Q: What does MS1 give for hexagonal K3Sb?
A: The calculated E_gap is 0.84 eV.
Experiment gives K3Sb (P63/mmc) a band gap of 1.1 eV (α).

Q: What does DFT (PBEsol) give for gallium oxide (Ga2O3) (#12)?
A: The volumetric mass density is 5.646 g cm⁻³, the ⟨d_NN⟩ is 1.886 angstrom, the cell parameter a is 15.46 angstrom, the lattice constant b is 3.020 angstrom, the c is 8.437 angstrom and the conventional-cell β is 122.9 °.
Measurements on Ga2O3 (corundum, R-3c) find a density of 6.44 g/cm³ (calculated from unit cell).

Q: What does MS0 give for HfSn2S4Se2 (#8)?
A: The calculated E_gap is 0.76 eV.

Q: What does HSE06 hybrid DFT give for SiO2 (#72)?
A: The volume per atom is 13.6 A^3/atom.
Measurements on SiO2 (P3221) find a volume of 12.55 Å³/atom (diffraction).

Task: estimate the DFT (PBEsol) result for Ti2AlN MAX phase.
Answer: electron-phonon resistivity at 300 K 18.0 uOhm cm
Measurements on it find a resistivity of 25 μΩ cm (300 K, residual resistivity ratio 8.6).

Task: estimate the DFT (PBEsol) result for barium radium palladium oxide (BaRa3Pd2O6) (#5).
Answer: mean density of states in a window of roughly ±0.4 eV centred on E_F 0.190 states/eV per atom and highest Gamma-point phonon wavenumber of the calculated cell 581.0 cm^-1

Task: estimate the LDA (VWN) result for purple plague (AuAl2).
Answer: mean density of states in a window of roughly ±0.2 eV centred on E_F 0.307 states/eV per atom and Fermi velocity averaged over the Fermi surface 10.90 10⁵ m/s

Task: estimate the RPA@r2SCAN result for LaPt2Au (P4/mmm).
Answer: heat of formation -0.72 eV/atom